DFT results

* BiRhSe (P213): r2SCAN+rVV10 (remark: without LO-TO splitting) highest zone-center phonon frequency 226 cm⁻¹
* SrN2 (I4/mmm): rev-vdW-DF2 formation energy -0.67 eV per atom
* Ho2ScTaO7 (Imma): DFT-r2SCAN shear modulus 104 GPa, Young's modulus 262 GPa
* Li2Mg2In (R-3m): r2SCAN, from the optical spectrum plasma energy of the free electrons 5.22 eV
* YHPo (P-6m2), temperature: 300, bands: hse06, carriers: holes, doping: 19: r2SCAN's bands fitted to HSE06's (with spin-orbit coupling) band gap of the bands used, in HSE06 with spin-orbit coupling 1.49 eV
* CsLiBaH4 (I4mm): DFT-r2SCAN net magnetic moment 0.00 μB per atom
* Na2HfCl6 (P-31m): r2SCAN+rVV10 formation energy -2.18 eV per atom [measured: Na2HfCl6 (phase not stated): formation enthalpy = -1857 kJ/mol, or -2.139 eV/atom (298 K)]
* wurtzite AlN: r2SCANh calculated least direct gap 5.67 eV, density 3.29 g/cm³ [measured: band gap = 6.1 eV (wurtzite, 0 K), density = 3.26 g/cm³ (hexagonal, theoretical)]
* HfGeS (P4/nmm): r2SCAN+rVV10 volume 17.2 Å³ per atom [measured: volume = 17.25 Å³/atom (diffraction)]
* ordered Ge0.5Si0.5Se2 (I-4): r2SCAN+rVV10 density 4.39 g/cm³, cohesive energy 3.69 eV/atom
* HgVO3 (C2/m): r2SCAN+rVV10 net magnetic moment 0.00 μB per atom
* NaAlP2S6 (P-31c): DFT-HSE06 calculated least direct gap 3.91 eV
* Sr2LuSbO6 (P21/c), temperature: 300, mass of: Sb, mass: 209.0: Boltzmann equation in PET-MAD, on a structure that the potential relaxed and DFT didn't, with Sb's mass set to 209 share of the lattice thermal conductivity that is tunnelling between modes at 300 K by the Boltzmann equation in a learned potential, with one element's mass changed 9 %, share of the heat-carrying phonons' scattering that is by four-phonon collisions at 300 K by the Boltzmann equation in a learned potential, with one element's mass changed 4 %, free path beyond which half of the heat is carried at 300 K by the Boltzmann equation in a learned potential, with one element's mass changed 27.0 nm
* SrZnSi (P63/mmc): DFT-PBEsol lowest plasma frequency of any direction 1.10 eV, highest plasma frequency of any direction 2.53 eV, root-mean-square Fermi velocity 4.18 10⁵ m/s, resistivity times mean free path 49.4 10⁻¹⁶ Ω m², resistivity times mean free path, along the best axis 37.7 10⁻¹⁶ Ω m², resistivity times mean free path, along the worst axis 130.6 10⁻¹⁶ Ω m²
* K2TiAs2O6 (R-3m): r2SCAN, on the structure from r2SCAN, of the electrons alone, at long wavelengths refractive index in r2SCAN 2.005, birefringence in r2SCAN 0.437
* Ba6AuInN2 (P-6m2): r2SCAN, from the Fermi surface mean plasma frequency 2.14 eV